crystal & symmetry & system & theory & remark & result & experiment \\
\hline
Y2TaNbO8 & P2, monoclinic & neutral V_Y (site 1 of 2), supercell size: 24 atoms & PBE & doubtful: the moment doesn't fit the electron count, so bands are partly filled on this k-mesh & net spin magnetic moment per cell 1.656 μB; max. atomic spin moment m_s 0.268 μB & - \\
Ba2WReO6 & Fm-3m, cubic & neutral V_O, supercell size: 30 atoms & PBEsol & doubtful & density of states within about 0.4 eV of the Fermi energy 0.345 states/eV per atom & - \\
InGaAl4Sb6 & P3m1 & neutral Al-on-Sb antisite (site 4 of 6), 36-atom cell, from the pure elements & PBE & doubtful & formation energy E_f 1.61 eV & - \\
GaAlN2(110) surface & P4/mmm, tetragonal & 6.2 Å thick & rSCAN & doubtful: it includes the strain energy of another functional's geometry & surface energy per unit area 1.27 J/m^2 & - \\
quartz (SiO2) & P3221, trigonal & (0001) surface, 9.1 Å thick & PBE+D3 & - & ionization energy 8.39 eV & SiO2 (amorphous): ionisation energy 9.4 eV \\
TaGe2 & P6222 & - & PET-OMat-S (machine-learned potential) & - & average volume per atom 16.5 A^3/atom & volume 15.79 Å³/atom (diffraction) \\
TiMo3CN(100) surface & Imm2, orthorhombic & 8.5 Å thick & PBE & - & surface energy per unit area 2.08 J/m^2 & - \\
Hf2Zr2N3 & R3m, rhombohedral & neutral V_N (next to 6 Zr), supercell size: 28 atoms & PBE & - & mean outward relaxation of the nearest neighbours around the defect 0.042 Å; maximum change in position of a host atom 0.058 Å & - \\
Pb5S4Se(100) surface & Immm, orthorhombic & 8.6 Å thick & PBE & - & surface energy per unit area 0.22 J/m^2 & - \\
MAX-phase Zr2InN & - & Mo_Zr, site fraction 1/16 & PBEsol & - & substitutional energy 2.30 eV & - \\
BiSbSTe2 & - & Pb_Bi in a sheet, site fraction 1/4 & PBE & doubtful: the moment doesn't fit the electron count, so bands are partly filled on this k-mesh & calculated widest band gap in the vicinity of the Fermi level 0.651 eV; calculated highest occupied to lowest unoccupied eigenvalue gap 0.000 eV & - \\
Ni2InSb(100) surface & Pmn21, orthorhombic & 7.6 Å thick & SevenNet-0 (machine-learned potential) & - & surface energy per unit area 0.81 J/m^2 & - \\
HfZr3Ge2Si6 & C2, monoclinic & - & PBEsol & - & average volume per atom 16.5 A^3/atom & - \\
B6P & R-3m, rhombohedral & neutral V_P, supercell size: 28 atoms & PBEsol & - & calculated highest occupied to lowest unoccupied eigenvalue gap 0.000 eV & - \\
Ge2Sb4SeTe7 & Cm, monoclinic & 2D slab, 2 monolayers & rVV10 & doubtful & WF 4.55 eV & - \\
PtPdSe2S2(010) surface & P21/c, monoclinic & 8.3 Å thick & PBE & doubtful: it includes the strain energy of another functional's geometry & surface energy per unit area 0.39 J/m^2 & - \\